We ran GGA-PBEsol on ordered BeSn0.5Si0.5P2 [I-4] (+3% biaxial strain in the (001) plane, other dimensions held) and found that its theoretical bandgap energy is 0.93 eV.
As measured, N2 (Pa-3) at ambient pressure has a highest zone-centre phonon of 2328 cm⁻¹ (Raman). We ran rev-vdW-DF2 on alpha-N [Pa-3] (at 3 GPa) (remark: without LO-TO splitting) and found that its highest phonon wavenumber at q = 0 (without LO–TO splitting) is 2339 cm⁻¹.
When ordered Cd0.5Hg0.5S [C2] (-1.2% biaxial strain in the (010) plane) is calculated with r2SCAN meta-GGA, the cell length a is 20.08 Å, the unit cell dimension b is 4.121 Å, the unit cell dimension c is 6.956 Å, the mass per unit volume is 6.958 g/cc, the average nearest-neighbour interatomic distance is 2.440 Å and the distance from sulfur to the furthest atom in its first coordination sphere is 2.767 Å.
We ran r2SCAN meta-GGA on BaV2F6 (barium vanadium fluoride) [P-31m] (remark: not the ground state) and found that its volume is 16.2 Å^3/atom.